DFT results

According to DFT-PBEsol, TaNi intermetallic (space group Pnma) has a bulk modulus B of 232 GPa.
According to DFT-PBEsol, Hf5CoZn4 (space group P4/mmm) has a cell volume per atom of 16.8 Å³/atom.
At the HSE06+D3(BJ) level, C₃H₆N₂S (space group P2₁/c) (pressure: 2 GPa) (remark: doubtful: the cell isn't fully relaxed) shows a min. optical phonon freq. at Γ (imag. as negative) of 32.76 cm-1.
According to DFT-PBEsol, La2Cu2AlGa5 (space group Amm2) (+2.4% uniaxial strain along [001]) has a density of states within about 0.2 eV of the Fermi energy of 0.318 states/eV per atom, an E_strain of 2.963 meV per atom and a uniaxial stress (+ tensile, − compressive) of 1.956 GPa.
At the SOGGA level, Ti₃Re₈Al intermetallic (space group P3m1) ((0001) biaxial strain, ε = -3%) (remark: doubtful: the average over energy may be far from the value at the Fermi level itself, and can even change the other way) shows a density of states within about 0.4 eV of the Fermi energy of 0.785 states/eV per atom.
At the hybrid DFT (HSE06) level, TaW3Se5Te3 (space group P3m1) (remark: doubtful: it includes the strain energy of another functional's geometry) shows a formation enthalpy of -0.22 eV/atom.
At the PET-OMat-S (machine-learned potential) level, CuHg2GaTe4 (space group I-42m) (remark: without LO-TO splitting) shows a highest Γ-point phonon frequency of 177 cm-1.
At the PET-OMat-S (machine-learned potential) level, CoCu intermetallic (space group P-3m1) (pressure: 15 GPa) shows a cell volume per atom of 10.4 Å³/atom.
At the DFT (r2SCAN) level, HfZrZn₂Ga₄ intermetallic (space group I4/mmm) ((110) biaxial strain, ε = +1%) shows a calculated electronic band gap of 0.00 eV.
At the DFT (LDA) level, ZrTiTe4 (space group P2/m) (+2% uniaxial strain along [001]) shows a cell volume per atom of 26.5 Å³/atom.
At the DFT-PBEsol level, silver palladium oxide (Ag₂PdO₂) (space group Immm) ((010) biaxial strain, ε∥ = +2%, ε⊥ = 0) shows a calculated electronic band gap of 0.00 eV.
According to DFT (LDA), C₁₂H₃₂N₂Se₉ (space group C2) (remark: doubtful: it includes the strain energy of another functional's geometry) has a formation enthalpy of -0.12 eV/atom.
At the BLYP level, barium scandium cobalt oxide (BaScCoO₆) (space group P312) (remark: doubtful: it includes the strain energy of another functional's geometry) shows a formation enthalpy of -1.84 eV/atom.
According to DFT-PBEsol, Cr2GaC MAX phase (space group P63/mmc) has a formation enthalpy of -0.21 eV/atom.
According to vdW-DF2, ZrSPo (space group Pnma) (+2% [100] uniaxial strain) has an E_strain of 2.382 meV per atom and a uniaxial stress (+ tensile, − compressive) of 1.273 GPa.
According to rMS-RPBEl, V5S4Se6 (space group P3m1) (-1.2% uniaxial strain along [1-100]) has a density of states within about 0.4 eV of the Fermi energy of 0.620 states/eV per atom.
At the MACE-MPA-0 (machine-learned potential) level, Ta2RuAl3 (space group P63/mmc) (remark: without LO-TO splitting) shows a highest Γ-point phonon frequency of 438 cm-1.
According to N12, titanium vanadium aluminum nitride (Ti₃VAl₂N₂) (space group P-3m1) (remark: doubtful: it includes the strain energy of another functional's geometry) has a formation enthalpy of -1.05 eV/atom.
When unstrained CuAlSe2 (chalcopyrite, I-42d) is measured, the band gap is 2.67 eV. According to hybrid DFT (HSE06), chalcopyrite copper aluminum diselenide ((100) biaxial strain, ε = -1.5%) has a calculated electronic band gap of 2.35 eV.
At the DFT (r2SCAN) level, hexagonal Laves phase Mn₂Co₃Ge (space group P6₃/mmc) ((11-20) biaxial strain, ε = -1.5%) shows a lattice strain perpendicular to the (11-20) planes of 1.056 %.
According to PET-OMat-S (machine-learned potential), LaGaWO6 (space group P312) has a VRH shear modulus G of 51.99 GPa, a polycrystalline Young's modulus (Hill) of 138.0 GPa, a C11 of 239.1 GPa, a C12 of 115.8 GPa, a C13 of 89.44 GPa and a C33 of 162.9 GPa.
According to DFT-PBEsol, Cd5SnSe4Te2 (space group Pmm2) has a formation enthalpy of -0.22 eV/atom.
At the GFN1-xTB (tight binding) level, NbMo₂S₃Se₃ (space group P3m1) (+1% uniaxial deformation along [1-100], cell otherwise fixed) (remark: doubtful: it relaxed to a cell whose proportions differ from the given one's by over 8%) shows a density of states within about 0.2 eV of the Fermi energy of 0.515 states/eV per atom, an E_strain of 0.760 meV per atom and a uniaxial stress (+ tensile, − compressive) of 1.250 GPa.
At the MGGAC level, wolframite-type indium niobate ((001) biaxial strain, ε = -1%) (remark: doubtful) shows a me* of 1.29 mₑ.
At the MACE-MPA-0 (machine-learned potential) level, lead cadmium sulfide (Pb₃CdS₄) (space group P4/mmm) (P4mm-type ordering) shows a ΔE relative to the P4/mmm configuration of 0.000 meV per atom.
According to RS-DDH, C31H19N3 (space group Cc) (at 4.5 GPa) has a calculated electronic band gap of 3.56 eV.
At the vdW-DF2 level, aluminum lanthanum silicide (Al₂LaSi₂) (space group P4/mmm) (remark: doubtful) shows a density of states within about 0.2 eV of the Fermi energy of 0.447 states/eV per atom.
At the rVV10 level, YbPt intermetallic (space group Pm-3m) shows a density of states within about 0.2 eV of the Fermi energy of 10.48 states/eV per atom and a mean Fermi speed of 0.336 10⁵ m/s.
According to hybrid DFT (HSE06), tin platinum sulfide (SnPtS₄) (space group P-4m2) (+3% [001] uniaxial strain) has a calculated electronic band gap of 2.29 eV.
According to PET-MAD-S 1.6+D3(BJ) (machine-learned potential), TeAsBr (space group P3m1) (remark: without LO-TO splitting) has a highest Γ-point phonon frequency of 227 cm-1.
Experimentally, Bi2S3 (Pnma) has an electron mass of 0.76 m_e (polycrystal, 3.4e+19 carriers per cm³, 295 K). At the DFT-PBEsol level, Bi₂S₃ (bismuth sulfide) (space group Pccn) shows a me* of 0.63 mₑ.
According to PET-OMat-S (machine-learned potential), HgCdTeSe (space group P4/mmm) has a formation enthalpy of -0.18 eV/atom.